Calculated properties

In2GaAl2N5 (space group I-4m2) / PET-OMAD-S (machine-learned potential) / lowest zone-centre optic mode frequency (negative when imaginary) 83.57 cm^-1
TlPtF3 (space group Pm-3m) / r2SCAN+rVV10 / formation energy per atom -1.31 eV atom⁻¹
CaNi5 (space group P6/mmm) / DFT (r2SCAN) / total magnetic moment per atom 0.42 μ_B/atom
Y2NiZn (space group P2_1/m) / DFT (r2SCAN) / calculated band gap 0.00 eV
SrPb2Te3 (space group Immm), at the lattice parameters of SrSn2Te3 / DFT (PBEsol) / Debye temperature derived from elastic moduli 187.2 K
barium diphosphate (space group C2/m) / DFT (PBEsol) / formation energy per atom -2.80 eV atom⁻¹
Ta2W3Co4 (space group P-3m1) / PBEsol+DMFT / largest screened d-shell local moment in the paramagnetic phase 0.862 μ_B / maximum equal-time d-shell moment 1.617 μ_B / mass enhancement factor 2.005
Ru3Ge (space group Pm-3m) / MS2 / total magnetic moment per atom 0.60 μ_B/atom
Ti5B6 (space group Cmmm) / MACE-MPA-0 (machine-learned potential) / formation energy per atom -0.94 eV atom⁻¹
ZrIrGa5 (space group P4/mmm) / DFT (PBEsol) / calculated band gap 0.00 eV
LaAlP2O6 (space group R-3m), at the lattice parameters of LaAlB2O6 / DFT (PBEsol) / mean nearest-neighbour distance 1.722 Å / mean distance between the phosphorus site and the 3 closest atoms 1.574 Å
Ir5Al7 (space group P3m1), at the lattice parameters of Ir5Co7 / AM05 / electronic density of states near the Fermi level (within about 0.4 eV) 0.412 states/eV per atom
TaFe3 (space group Fm-3m) / DFT (r2SCAN) / bulk modulus B0 179 GPa
BaAl2ZrO6 (space group R32) / DFT (r2SCAN) / length of lattice vector a 5.344 Å / unit-cell parameter c 13.14 Å / ρ 5.804 g cm⁻³ / mean nearest-neighbour distance 1.995 Å
MgPt4Ni2Pd2 (space group Imm2) / PBEsol+DMFT / largest screened d-shell local moment in the paramagnetic phase 0.420 μ_B / maximum equal-time d-shell moment 1.046 μ_B / mass enhancement factor 1.579
cinnabar cadmium telluride / DFT (r2SCAN) / calculated Eg (direct) 0.735 eV; vs measured: CdTe (F-43m): band gap = 1.5 eV (single crystal, 300 K, photoacoustic absorption edge)